DD-RSH-CAM gives a neutral Na vacancy in post-perovskite NaZnF3 in Cmcm (30-atom cell) (remark: doubtful) a computed largest energy gap near the Fermi level of 8.583 eV and a net μ_spin per cell of 1 Bohr magnetons.
evGW0@r²SCAN gives a neutral Sr vacancy (site 2 of 2) in Sr3VN3 in Cmcm (28-atom cell) (remark: doubtful) a computed largest energy gap near the Fermi level of 1.028 eV and a computed energy gap between occupied and unoccupied states of 1.028 eV.
DFT-r2SCAN predicts that a neutral I vacancy (4-fold site) in KYIn2I6 in R3 (30-atom cell) has a computed largest energy gap near the Fermi level of 1.771 eV and a computed energy gap between occupied and unoccupied states of 1.014 eV.
HSE06@PBE gives a C substitutional on N (CN) (next to 4 Hf and 1 N) in monoclinic Hf2N2O in C2/m, no. 12 (8.33% C-doped) (remark: doubtful) a computed largest energy gap near the Fermi level of 1.279 eV.
DFT-HSE06 gives Ba2Bi2O2Te3 in C2/m a computed largest energy gap near the Fermi level of 1.685 eV and a computed energy gap between occupied and unoccupied states of 1.685 eV.
DD-r²SCANH gives S substituting for F (site 1 of 3) in MgAu2F8 in C2/m (1 in 24) a computed largest energy gap near the Fermi level of 4.348 eV, a computed energy gap between occupied and unoccupied states of 4.348 eV, a net μ_spin per cell of 1 Bohr magnetons and a maximum spin magnetic moment on a single atom of 0.635 Bohr magnetons.
HISS predicts that an atomically thin sheet of InTe (indium monotelluride) has a computed largest energy gap near the Fermi level of 2.326 eV and a computed energy gap between occupied and unoccupied states of 2.326 eV.
DFT-HSE06 gives a Cu substitutional on Ge (CuGe) in thortveitite-type indium germanate (1 of 6 replaced) a computed largest energy gap near the Fermi level of 1.823 eV, a computed energy gap between occupied and unoccupied states of 1.823 eV, a net μ_spin per cell of 1 Bohr magnetons and a maximum spin magnetic moment on a single atom of 0.346 Bohr magnetons. In the lab, undoped In2Ge2O7 (C2/m) shows a band gap of 4.43 eV.
DFT-r2SCAN predicts that a neutral vacancy on the Mg sublattice (VMg) in tetragonal Cu2MgO4 in I41/amd, no. 141 (calculated in a cell of 28 atoms) has a computed largest energy gap near the Fermi level of 0.327 eV and a computed energy gap between occupied and unoccupied states of 0.000 eV.
DFT-HSE06 gives a neutral Pb-on-Cd antisite (PbCd) in monoclinic CdPbSrO2Cl2 in Cm, no. 8 (calculated in a cell of 28 atoms) a computed largest energy gap near the Fermi level of 3.532 eV and a computed energy gap between occupied and unoccupied states of 3.532 eV.
DD-RSH-CAM predicts that a Ti substitutional on Sn (TiSn) in α-PbO2-type tin dioxide (1 of 8 replaced) has a computed largest energy gap near the Fermi level of 5.043 eV and a computed energy gap between occupied and unoccupied states of 5.043 eV. When SnO2 (Pbcn) is measured, the band gap is 3.74 eV (film, optical transmission).
DFT-HSE06 gives a neutral As interstitial in InAl2NAs2 in I-4m2 (30-atom cell) a computed largest energy gap near the Fermi level of 0.722 eV and a computed energy gap between occupied and unoccupied states of 0.000 eV.